DFT results

* C7H8Se (P21), at 1 GPa: HSE06+D3(BJ) calculated bandgap energy 4.06 eV
* Rb2TeBr2Cl2I2 (C2/m): rVV10 calculated bandgap energy 1.94 eV
* gurimite (barium orthovanadate), +1% [1-100] uniaxial strain, lateral dimensions fixed: HSE06 calculated bandgap energy 5.32 eV [expt.: unstrained Ba3V2O8 (R-3m): band gap 3.8 eV (powder, diffuse reflectance)]
* CuAu-ordered CuInS2 (P-4m2): r2SCAN calculated bandgap energy 0.35 eV [expt.: CuInS2 (I-42d): band gap 1.5 eV (optical absorption and thermoreflectance)]
* Fe2Si (P-3m1), -1% biaxial strain in the (0001) plane: PBEsol calculated bandgap energy 0.00 eV
* diyttrium triselenide (P-3m1), +2.25% [1-100]/[0001] shear strain: QSGW calculated bandgap energy 2.18 eV
* HfOS (P213), +1.5% uniaxial strain along [001]: HSE06@PBE calculated bandgap energy 4.06 eV
* CuLuBaTe3 (Cmcm): B3PW91 calculated bandgap energy 1.65 eV
* Ag2MgGeTe4 (I-42m): revM06 calculated bandgap energy 2.22 eV
* IrKSe2 (R-3m), using the KIrS2 cell parameters: evGW@r2SCAN calculated bandgap energy 2.07 eV
* PdCo2Sn4 (C2/m), -0.8% biaxial strain in the (100) plane: HSE06 calculated bandgap energy 0.00 eV
* C2H12F6N6Ti (C2/m), under biaxial strain of +2.4% in the (001) plane, other dimensions fixed: HSE06+D3 calculated bandgap energy 4.76 eV
* CoGd6Te2 (P-62m), uniaxially strained by -2% along [0001]: PBEsol+DMFT (remark: 4f levels left out) calculated bandgap energy 0.00 eV
* PtSnTiS6 (P-31c), using the HfSnPtS6 cell parameters: HSE06 calculated bandgap energy 1.46 eV
* Hg5ZnS2Te4 (P3m1): HSE06 calculated bandgap energy 0.00 eV
* YLaNa2Se4 (P2/m): r2SCAN calculated bandgap energy 2.39 eV
* Mo2W3Nb3 (Cmm2), uniaxially strained by +1% along [100]: HSE06 calculated bandgap energy 0.00 eV
* 2H-barium nickel trioxide (P63/mmc), (11-20) biaxial strain, ε = +2%: LDA calculated bandgap energy 0.92 eV
* SnCoPd2 (F-43m): rev-vdW-DF2 calculated bandgap energy 0.00 eV
* Mn2Cd2SSe3 (P1), uniaxially strained by +2.4% along [001]: PBEsol calculated bandgap energy 1.05 eV
* PbAl4Pt (P4/mmm): r2SCAN calculated bandgap energy 0.00 eV
* BiFeCu (P4/nmm), +1.6% [001] uniaxial strain, lateral dimensions fixed: HSE06 calculated bandgap energy 0.00 eV
* TiPb4Ba2O8 (I4/mmm): HSE06 calculated bandgap energy 1.33 eV
* bismuth monotelluride (P63/mmc): HSE12 calculated bandgap energy 0.00 eV